{"formula": "Cd2Zn6S7Se", "sg": "Cm, No. 8", "case": "(010) biaxial strain, ε = +0.75%", "xc": "PET-MAD-S 1.6 (machine-learned potential)", "strain energy per atom [meV per atom]": 0.900, "average of the two in-plane principal stresses (tension taken as positive) [GPa]": 0.889}
{"formula": "Sc2Pd3Al3", "sg": "P-4m2, No. 115", "xc": "DFT (PBE)", "theoretical bandgap energy [eV]": 0.00}
{"formula": "SnGeSi8", "sg": "R3m, No. 160", "xc": "PET-OMAD-S (machine-learned potential)", "softest optical mode frequency at q = 0 (negative if unstable) [cm^-1]": 43.91}
{"formula": "Li2PbMgP2O8", "sg": "P-3, No. 147", "xc": "HSE06@PBE", "theoretical bandgap energy [eV]": 6.45}
{"formula": "SnGeC14", "sg": "P-4m2, No. 115", "case": "(001) biaxial strain, ε = +0.5%", "xc": "MACE-MPA-0 (machine-learned potential)", "mean atomic volume [Å^3/atom]": 7.4}
{"formula": "GeSiO4", "sg": "Cmmm, No. 65", "case": "+2.4% strain applied along the [100] axis", "xc": "r2SCAN meta-GGA", "theoretical smallest direct gap [eV]": 3.938}
{"formula": "cuprite-type argentous oxide", "case": "+1.6% strain applied along the [110] axis", "experimental value": "unstrained Ag2O (Pn-3m): highest zone-centre phonon = 540 cm⁻¹ (powder, 300 K, far-infrared absorption)", "xc": "PET-OMat-S (machine-learned potential)", "remark": "without LO-TO splitting", "highest optical phonon frequency at Γ [cm^-1]": 529}
{"formula": "GaAlPAs", "sg": "P3m1, No. 156", "xc": "GFN1-xTB (tight binding)", "mean atomic volume [Å^3/atom]": 22.4}
{"formula": "Pt3Cd3Zn2", "sg": "Pmm2, No. 25", "xc": "DFT (PBE)", "average DOS within approximately ±0.2 eV of the Fermi level [states/eV per atom]": 0.396}
{"formula": "rock-salt NaCl", "sg": "Fm-3m", "case": "at 3 GPa", "experimental value": "NaCl (Fm-3m) at ambient pressure: density = 2.16 g/cm³ (300 K); NaCl (cubic, Fm-3m) at ambient pressure: a = 5.64 Å", "xc": "r2SCAN meta-GGA", "a-axis length [Å]": 5.425, "ρ [g/cm3]": 2.432, "mean NN distance [Å]": 2.712, "shortest Na–neighbor distance in the first coordination shell [Å]": 2.712, "distance from sodium to the furthest atom in its first coordination sphere [Å]": 2.712, "volume change [%]": -8.417}
{"formula": "TiWAl2Co2", "sg": "Pm, No. 6", "xc": "DFT (PBE)", "mean atomic volume [Å^3/atom]": 13.4}
{"formula": "Cs2AgYCl6", "sg": "Fm-3m", "case": "-1% biaxial strain in the (001) plane", "xc": "SevenNet-l3i5 (machine-learned potential)", "mean atomic volume [Å^3/atom]": 31.8}
{"formula": "TiO2", "sg": "P42/nmc", "case": "on the lattice of HfO2", "experimental value": "unstrained TiO2 (anatase, I41/amd): smallest direct gap = 3.5 eV", "xc": "GW (G0W0@PBE)", "theoretical smallest direct gap [eV]": 3.209}
{"formula": "Ba2FeNbO6", "sg": "P4/mmm", "case": "at 7.5 GPa", "xc": "DFT (PBEsol)", "average DOS within approximately ±0.2 eV of the Fermi level [states/eV per atom]": 0.269, "spin polarization near E_F [%]": -37.97, "maximum site-projected spin moment [μB]": 2.676}
{"formula": "GaSc3N4", "sg": "Pmmm, No. 47", "xc": "DFT (PBEsol)", "ΔE_f [eV/atom]": -1.57}
{"formula": "HfSiC2", "sg": "P63mc", "case": "+1.6% biaxial strain in the (0001) plane", "xc": "WC", "theoretical smallest direct gap [eV]": 1.290}
{"formula": "Sn4Se4TeS3", "case": "two-dimensional structure", "xc": "DFT (PBEsol)", "mean NN distance [Å]": 2.655, "separation of the outermost nuclei along the surface normal [Å]": 3.467, "a-axis length [Å]": 7.552, "average Sn-site bond length (6 nearest neighbors) [Å]": 2.686}
{"formula": "zinc aluminate", "sg": "Pnma, No. 62", "experimental value": "ZnAl2O4 (Fd-3m): density = 4.58 g/cm³ (293 K)", "xc": "DFT (PBE)", "ρ [g/cm3]": 4.489, "mean NN distance [Å]": 1.865, "a-axis length [Å]": 9.449, "unit-cell edge length b [Å]": 5.868, "lattice parameter c [Å]": 4.893, "average Zn-site bond length (4 nearest neighbors) [Å]": 1.975}
{"formula": "SnPb3", "sg": "P-4m2, No. 115", "case": "fixed GePb3 cell", "xc": "DFT-LDA", "remark": "doubtful", "Fermi velocity averaged over the Fermi surface [10⁵ m/s]": 6.669}
{"formula": "Cd8S5Se3", "sg": "P3m1, No. 156", "xc": "HSE06@PBE", "theoretical smallest direct gap [eV]": 1.559}
{"formula": "WMoS4", "case": "two-dimensional structure, both in-plane lattice constants changed by -0.75%", "xc": "DFT (PBE)", "mean NN distance [Å]": 2.409, "separation of the outermost nuclei along the surface normal [Å]": 3.152, "shortest Mo–neighbor distance in the first coordination shell [Å]": 2.410, "distance from molybdenum to the furthest atom in its first coordination sphere [Å]": 2.416}
{"formula": "HfZrSi2O8", "sg": "Pm", "xc": "DFT (PBE)", "theoretical bandgap energy [eV]": 4.22}
{"formula": "rock-salt gallium(III) nitride", "sg": "Fm-3m, No. 225", "experimental value": "GaN (P63mc): formation enthalpy = -37.7 kcal/mol (N2 equilibrium pressure)", "xc": "DFT-LDA", "ΔE_f [eV/atom]": -0.56}
{"formula": "CdZnS2", "sg": "P3m1, No. 156", "case": "(0001) biaxial strain, ε = -4.5%", "xc": "DFT-LDA", "strain energy per atom [meV per atom]": 34.96, "average of the two in-plane principal stresses (tension taken as positive) [GPa]": -6.014}
{"formula": "Mn2FeNi", "sg": "P4/mmm", "xc": "DFT (PBEsol)", "mean atomic volume [Å^3/atom]": 11.2}
{"formula": "In2GaAl2As5", "sg": "Imm2, No. 44", "xc": "HSE06@PBE", "theoretical smallest direct gap [eV]": 1.293}
{"formula": "Co5Cu3", "sg": "Fmm2, No. 42", "case": "(010) biaxial strain, ε = -1%", "xc": "DFT (PBEsol)", "mean atomic volume [Å^3/atom]": 10.6}
{"formula": "Ni2H", "sg": "R-3m", "xc": "optB88-vdW", "average DOS within approximately ±0.2 eV of the Fermi level [states/eV per atom]": 1.153, "Fermi velocity averaged over the Fermi surface [10⁵ m/s]": 2.103, "spin polarization near E_F [%]": -53.37, "maximum site-projected spin moment [μB]": 0.222}
{"formula": "lead metastannate", "sg": "Amm2, No. 38", "experimental value": "PbSnO3 (Fd-3m): band gap = 2.8 eV (powder, UV-vis diffuse reflectance)", "xc": "GW (G0W0@PBE)", "theoretical smallest direct gap [eV]": 3.024}
{"formula": "Li2PbGeS4", "sg": "I-4, No. 82", "case": "(001) biaxial strain, ε = -2%", "xc": "DFT (PBEsol)", "harmonic average of the effective mass of holes over crystal directions [m0]": 0.997, "strain energy per atom [meV per atom]": 1.917, "average of the two in-plane principal stresses (tension taken as positive) [GPa]": -0.630}
{"formula": "Ni3Cu3Sn2", "sg": "R-3m", "case": "at 10 GPa", "xc": "r2SCAN meta-GGA", "average DOS within approximately ±0.2 eV of the Fermi level [states/eV per atom]": 0.387}
{"formula": "trigonal platinum dibismuthide", "sg": "P31m, No. 157", "case": "(0001) biaxial strain, ε = -1.5%", "experimental value": "unstrained PtBi2 (Pa-3): volume = 25.09 Å³/atom (diffraction)", "xc": "DFT-LDA", "mean atomic volume [Å^3/atom]": 24.9}